With r2SCAN, we obtain for cubic Ti$_{3}$Sn (space group Pm$\bar{3}$m) a mean atomic volume of 17.9 A^3/atom.
Calculations on monoclinic Ca$_{6}$Se$_{3}$O$_{2}$ (space group C2/m) with r²SCANh yield a mean atomic volume of 22.7 A^3/atom.
Calculations on triclinic LaTeO$_{3}$F (space group P$\bar{1}$) with r2SCAN yield a mean atomic volume of 19.5 A^3/atom.
With PBEsol, we obtain for orthorhombic Mg$_{2}$Pd$_{2}$Al (space group Immm) a mean atomic volume of 17.2 A^3/atom.
With PBEsol, we obtain for tetragonal ZrTiTa$_{2}$Ge$_{2}$ (space group I4mm) a mean atomic volume of 17.5 A^3/atom.
Calculations on orthorhombic V$_{2}$Fe (space group Fddd) with PBEsol yield a mean atomic volume of 12.0 A^3/atom.
With HSE06, we obtain for trigonal Hf$_{2}$ZrCN$_{2}$ (space group P3m1) (+1.5% uniaxial strain parallel to [11$\bar{2}$0]) a mean atomic volume of 12.1 A^3/atom.
With LDA, we obtain for trigonal GaGeO$_{3}$ (space group P$\bar{3}$1m) (-2.4% uniaxial strain parallel to [11$\bar{2}$0]) a mean atomic volume of 12.0 A^3/atom.
With TM, we obtain for monoclinic Ga$_{3}$AlAsSb$_{2}$P (space group Pm) (remark: doubtful: the cell isn't fully relaxed) a mean atomic volume of 24.6 A^3/atom.
With HSE06, we obtain for LaCoNiAs2 (space group F222) (remark: doubtful) a mean atomic volume of 17.7 A^3/atom.
Calculations on monoclinic SrScCuTe$_{3}$ (space group P2$_{1}$/m) with r2SCAN yield a mean atomic volume of 29.1 A^3/atom.
Calculations on Ti2RuRh (space group Fm-3m) with r2SCAN yield a mean atomic volume of 14.5 A^3/atom.
As measured, Ru (P63/mmc) has a volume of 13.57 Å³/atom (diffraction). Calculations on ruthenium with LDA yield a mean atomic volume of 13.1 A^3/atom.
Calculations on Cs2K2GaI5 (space group C2) with PBEsol yield a mean atomic volume of 46.7 A^3/atom.
Calculations on NbGe2 (space group Fddd) with PBEsol yield a mean atomic volume of 16.0 A^3/atom.
Measurements on BaNbO3 (Pm-3m) at ambient pressure find a volume of 13.18 Å³/atom (diffraction). Calculations on cubic perovskite BaNbO3 (space group Pm-3m) (at 10 GPa) with r2SCAN yield a mean atomic volume of 13.1 A^3/atom.
With vdW-DF3-opt2, we obtain for orthorhombic CsYMgSe$_{3}$ (space group Cmcm) a mean atomic volume of 30.7 A^3/atom.
Calculations on cubic aluminum niobate (space group F$\bar{4}$3m) with PBEsol+U yield a mean atomic volume of 23.7 A^3/atom.
Calculations on orthorhombic Ta$_{2}$SnVS$_{8}$ (space group Pmm2) with HSE06+D3(BJ) yield a mean atomic volume of 19.0 A^3/atom.
Calculations on cubic NaBaYWO$_{6}$ (space group F$\bar{4}$3m) with r2SCAN yield a mean atomic volume of 14.3 A^3/atom.
With SG4, we obtain for tetragonal BaMg$_{2}$Cu$_{2}$ (space group I4/mmm) (-1.5% uniaxial strain parallel to [001]) a mean atomic volume of 22.8 A^3/atom.
Calculations on trigonal In$_{3}$AlAs$_{2}$Sb$_{2}$ (space group P3m1) with PBEsol yield a mean atomic volume of 29.9 A^3/atom.
With r2SCAN, we obtain for Heusler TaCo$_{2}$Al ((001) in-plane biaxial strain of -0.75%) a mean atomic volume of 12.9 A^3/atom.
Calculations on orthorhombic TaPt (space group Cmcm) ((010) in-plane biaxial strain of -1.5%) with PBEsol yield a mean atomic volume of 16.1 A^3/atom.